Computed values

WP₂ (No. 36), (100) biaxial strain, ε = +1%; PBE; unit cell dimension a: 3.169 angstrom; lattice parameter b: 11.32 angstrom; c lattice constant: 5.053 angstrom; density: 9.004 g/cc; ⟨dNN⟩: 2.289 angstrom; shortest center-to-vertex distance in the P coordination polyhedron: 2.183 angstrom; vs experiment: WP2 (Cmc21): a = 3.165, b = 11.16, c = 4.973 Å (diffraction, on the paper's own axes); unstrained WP2 (MoP2 type, Cmc21): density = 9.17 g/cm³
antifluorite PbMg₂, +3% [001] uniaxial strain, lateral dimensions fixed; PBEsol; electronic density of states near the Fermi level (within about 0.2 eV): 0.114 states/eV per atom; strain energy Es: 4.454 meV/atom; uniaxial normal stress (compression negative): 1.789 GPa